First-principles data

| crystal | symmetry | system | functional | theoretical E_g [eV] | expt. |
|---|---|---|---|---|---|
| ScGaN2 | P3m1 | +1% biaxial strain in the (0001) plane | r2SCAN meta-GGA | 2.4 | - |
| Na3As-type Li₃P | - | - | GW (G₀W₀@PBE) | 1.5 | - |
| sodium nitride (NaN₃) | R-3m | at p = 3 GPa | DFT-LDA | 3.7 | - |
| ZnCdSeTe | R3m | fixed HgZnSeTe cell | HSE06 hybrid DFT | 0.8 | - |
| half-Heusler PtZrGe | - | fixed TiPtGe cell | GW (G₀W₀@PBE) | 1.7 | - |
| zinc-blende CdTe | F-43m | +3% uniaxial strain along [001] | PBE0@PBE | 2.1 | unstrained CdTe (F-43m): band gap 1.5 eV (bulk) |
| Li2O | Fm-3m | - | LDA (VWN) | 4.9 | band gap 8.0 eV |
| wurtzite BN | - | - | HSE06 hybrid DFT | 6.7 | BN (phase not stated): band gap 6.4 eV (300 K, indirect) |
| beta-PbO2 | P42/mnm | - | WC | 0.0 | optical gap 1.7 eV (β) |
| cubic SnMg₂ | - | -1% (001) biaxial strain | PW91+SOC | 0.0 | unstrained SnMg2 (Fm-3m): band gap 0.2 eV |
| zinc-blende GaAs | F-43m | - | HSE06@PBE | 1.1 | band gap 1.42 eV (zincblende, 300 K, spectroscopic ellipsometry) |
| BeTe | F-43m | +2.4% biaxial strain in the (110) plane | GW (G₀W₀@PBE) | 2.6 | unstrained BeTe (zinc blende, F-43m): band gap 2.8 eV (300 K, indirect, optical reflection) |